| Crystal | Symmetry | System | Theory | Remark | Calculated smallest direct gap [eV] | experiment |
|---|---|---|---|---|---|---|
| (010) gamma-tellurium dioxide surface | - | t_film = 10.2 Å | GGA-PBEsol | - | 2.895 | bulk TeO2 (alpha-TeO2 (paratellurite), P41212): smallest direct gap 3.79 eV (powder, diffuse reflectance spectroscopy) |
| (10-10) cinnabar-type mercuric telluride surface | - | t_film = 6.8 Å | HSE06@PBE | - | 1.273 | bulk HgTe (F-43m): band gap 0 eV (a semimetal, at an unstated temperature) |
| MoSSe | Cm | two-dimensional (2D) nanosheet, 1 layer thick | DFT-LDA | - | 1.561 | - |
| (100) InAlO₃ surface | C2/m | t_film = 6.4 Å | GGA-PBE | - | 2.551 | - |
| Mg2AsI | R3m | (11-20) surface, 8.8 Å film | HSE06@PBE | - | 2.191 | - |
| Bi2O2Se | I4/mmm | - | r²SCAN | - | 1.886 | - |
| Ge₃H | - | two-dimensional (2D) nanosheet | GGA-PBE | - | 0.691 | - |
| CsCNO | Pnma | (010) surface, 9.6 Å film | HSE06@PBE | - | 5.682 | - |
| 2H-tin(IV) sulfide | P-3m1 | two-dimensional (2D) nanosheet, 1 layer thick | HSE06@PBE | - | 2.660 | bulk SnS2 (CdI2 type (C6), P-3m1): smallest direct gap 2.88 eV (direct transition, optical absorption) |
| (100) t-zirconium dioxide surface | - | t_film = 10.9 Å | r2SCAN+rVV10 | doubtful: the cells may differ in a second way, such as a distortion that only some of them made, so their differences needn't come from the stated change | 4.082 | ZrO2 (tetragonal, P42/nmc): smallest direct gap 5.87 eV (film, nanostructure, 5 nm layers in Al2O3 nanolaminate, Al2O3 absorption subtracted, optical transmission and reflection) |
| diamond (carbon) | - | - | GGA-PBE | - | 5.588 | smallest direct gap 7.02 eV (diamond, single crystal, 295 K, reflectance) |
| (110) rock-salt strontia surface | Fm-3m | t_film = 9.0 Å | DFT-LDA | - | 1.682 | bulk SrO (NaCl type, Fm-3m): smallest direct gap 5.79 eV (single crystal, 2 K, direct gap at X point) |
| (010) YPb₂TaO₆ surface | Amm2 | t_film = 9.3 Å | GGA-PBE | - | 2.583 | - |
| moganite (silicon dioxide) | - | (001) face, t_film = 10.3 Å | HSE06@PBE | - | 3.966 | bulk SiO2 (P42/mnm): optical gap 8.75 eV (single crystal, 290 K, optical absorption threshold) |
| PbSnSSe | R3m | (11-20) surface, 6.3 Å film | PBE0@PBE | - | 1.715 | - |
| wurtzite cadmium selenide | - | - | WC | - | 0.430 | band gap 1.7 eV (bulk) |
| θ-Al2O3 | C2/m | (100) surface, 5.7 Å film | GGA-PBEsol | - | 4.311 | bulk Al2O3 (α, R-3c): band gap 8.7 eV (single crystal) |
| (110) cubic boron nitride surface | - | t_film = 9.0 Å | HSE06@PBE | - | 4.265 | BN (hexagonal layered, P63/mmc): smallest direct gap 6.36 eV (film, 300 K, photocurrent excitation spectroscopy) |
| CdZn₃O₄ | P3m1 | - | HSE06@PBE | - | 1.676 | CdZn3O4 (alloy, P63mc): band gap 2.46 eV (film, near-band-edge luminescence) |
| (001) PtPdSe₂S₂ surface | P2₁/c | t_film = 8.4 Å | HSE06@PBE | - | 0.801 | - |
| (10-10) CdZnS₂ surface | P6₃mc | t_film = 10.4 Å | HSE | - | 2.212 | - |
| (0001) ilmenite-type magnesium metagermanate surface | - | t_film = 18.6 Å | DFT-LDA | - | 3.568 | bulk MgGeO3 (Pbca): optical gap 5.68 eV (polycrystal, 295 K, diffuse reflectance) |
| In2GaAl3P3As3 | Cm | (010) surface, 12.1 Å film | HSE | - | 2.224 | - |
| Mo₂S₃Se | Pmn2₁ | two-dimensional (2D) nanosheet, 1 layer thick | HSE06@PBE | - | 2.279 | - |
| (111) cubic rubidium sulphide surface | - | t_film = 13.6 Å | r²SCAN | - | 2.401 | - |
| (110) CsCl-type rubidium bromide surface | - | t_film = 17.3 Å | PBE0@PBE | - | 5.633 | bulk RbBr (Fm-3m): band gap 7.7 eV (single crystal) |
| HfSSe | P3m1 | two-dimensional (2D) nanosheet, 4-layer | revPBE | - | 1.367 | - |
| (11-20) Si₂GeSn surface | R3m | 8.2 Å film with H-terminated surfaces | HSE | - | 1.831 | - |
| HfSnS₂Se₂ | P2/m | two-dimensional (2D) nanosheet, 1 layer thick | HSE | doubtful: the gap is so narrow that the bands may be crossed or inverted | 0.897 | - |
| AlGaAs2 | P-4m2 | (100) surface, 6.1 Å film | HSE06@PBE | - | 1.351 | - |
| germanium monotelluride | - | film with its surfaces parallel to the (11-20) planes, ~13 Å thick, outermost Ge replaced by Sn | GGA-PBE | - | 0.272 | - |
| β-gallium(II) selenide | P6₃/mmc | two-dimensional (2D) nanosheet, 3-layer | r2SCAN+D3(BJ) | - | 1.881 | bulk GaSe (P63/mmc): smallest direct gap 1.97 eV (powder, diffuse reflectance) |